InGaS2 (R3m) by HSE06 → computed band gap 1.71 eV
AlB2N3 (Cmc2_1, #36) by GW (G0W0@PBE) → computed band gap 6.47 eV
ordered MnGa0.5Al0.5 (Pmmm, #47), (110)-oriented surface, 10.9 Å thick by PBE → computed band gap 0.00 eV
ordered PbS0.5Se0.5 (P4/nmm, #129), (100)-oriented surface, 8.6 Å thick by PBEsol → computed band gap 1.01 eV [expt.: bulk PbS0.5Se0.5 (alloy, Fm-3m): band gap 0.33 eV (300 K)]